Formula & Symmetry & Case & Method & Result & expt. \\
\hline
CsSrBr3 & P4/mbm, #127 & start: r²SCAN & G₀W₀@r2SCAN & minimum direct band gap Eg (G0W0 on r2SCAN) 7.30 eV; G₀W₀/r²SCAN gap difference Eg(direct) − Eg(fundamental) 0.00 eV & - \\
TmPt2Sn & P63/mmc, #194 & - & DFT-PBE & compression modulus 133 GPa & - \\
MnO & Pmmn, #59 & - & r2SCAN+U & crystal density 4.28 g/cm^3 & MnO (Fm-3m): density 5.43 g/cm³ (293 K) \\
LaEuO2I2 & P4mm, #99 & - & the free ion's multiplets & free-ion μ_eff of the f ion at room temperature 3.1 μB & - \\
CsTl4F5 & I4/m, #87 & - & DFT-PBE & crystal density 6.98 g/cm^3; signed distance to the hull of all other phases (positive above) 27 meV/atom; atomization energy per atom 3.34 eV/atom & - \\
LiSc3Ni2Sb3 & Imm2, #44 & - & DFT-r2SCAN & V/N 19.3 Å³/atom & - \\
Mn7VO12 & C2/c, #15 & - & r2SCAN+U & crystal density 4.92 g/cm^3 & - \\
RbTaO3 & Pm-3m & - & DFT-r2SCAN & crystal density 7.96 g/cm^3; signed distance to the hull of all other phases (positive above) 24 meV/atom; atomization energy per atom 6.28 eV/atom & - \\
Cr2VMoO8 & Cm & - & r2SCANh & magnetic moment 0.58 μB/atom & - \\
W2IrB6 & C2/m, #12 & NSP calculation & DFT-r2SCAN & crystal density 12.23 g/cm^3; atomization energy per atom 6.97 eV/atom; electronic density of states at the Fermi level N(EF) 0.23 per eV per atom & - \\
rock-salt ZnS & Fm-3m & - & DFT-HSE06 & V/N 16.4 Å³/atom & ZnS (10-layer polytype, P63mc): volume 19.76 Å³/atom (diffraction) \\
SmTaO4 & Cmc21 & - & r2SCAN+rVV10 & elastic shear modulus 70.5 GPa; elastic modulus 180 GPa & - \\
Ce2CdN2Te2 & P42/nmc & - & r2SCAN+rVV10 & magnetic moment 0.00 μB/atom & - \\
TmNi2Sn & P63/mmc, #194 & - & DFT-r2SCAN & V/N 16.8 Å³/atom & - \\
Sr2RuO3Cl & P4/nmm & - & r2SCAN+rVV10 & V/N 15.8 Å³/atom & - \\
KOsO4Cl & F-43m, #216 & - & r2SCAN+rVV10 & formation energy -1.35 eV/atom & - \\